Computed values

We ran PET-OMat-S (machine-learned potential) on tetragonal silicon carbide [P4̄m2] (+1% equibiaxial strain in (001)) and found that its mean atomic volume is 10.9 Å^3/atom. Experiment gives unstrained SiC (R3m) a volume of 10.33 Å³/atom (diffraction). We ran DFT-PBEsol on tetragonal Ba₂Nb₅O₉ [P4/mmm] (+1% equibiaxial strain in (001)) and found that its mean atomic volume is 13.3 Å^3/atom. In experiments on unstrained Ba2Nb5O9 (P4/mmm), the volume is 13.29 Å³/atom (diffraction). When Pt [Fm-3m] (-3.6% uniaxial strain along [001]) is calculated with PET-MAD-S 1.6 (machine-learned potential), the mean atomic volume is 15.4 Å^3/atom. Experimentally, unstrained Pt (Fm-3m) has a volume of 15.09 Å³/atom (diffraction). When orthorhombic Mo₃CAs [Cmcm] (+1% equibiaxial strain in (001)) is calculated with DFT (r2SCAN), the mean atomic volume is 13.8 Å^3/atom. When monoclinic TiRuO₄ [C2/m] is calculated with DFT-PBEsol, the mean atomic volume is 12.1 Å^3/atom. We ran PET-OMat-S (machine-learned potential) on Ti3Pt2NiSi3 [P3m1] (-2% uniaxial strain along [11-20]) and found that its mean atomic volume is 16.1 Å^3/atom. When orthorhombic ordered PdSi₀.₂₅Ge₀.₇₅ [Pmm2] is calculated with DFT-PBEsol, the mean atomic volume is 19.4 Å^3/atom. When hexagonal Ca₃Ag₃BiP₂ [P6̄] is calculated with PET-MAD-S 1.6 (machine-learned potential), the mean atomic volume is 22.0 Å^3/atom. We ran hybrid DFT (HSE06) on monoclinic Sn₂Ge₂SeSTe₂ [Pm] (at 2 gigapascals) and found that its mean atomic volume is 25.8 Å^3/atom. We ran hybrid DFT (HSE06) on orthorhombic PtPd₃ [Cmmm] and found that its mean atomic volume is 14.9 Å^3/atom. We ran SG4 on monoclinic In₄BAs₃Sb₂ [Cm] (+1% equibiaxial strain in (001)) and found that its mean atomic volume is 27.1 Å^3/atom. When rhombohedral InSiO [R3̄m] is calculated with PBEsol+D3, the mean atomic volume is 15.9 Å^3/atom.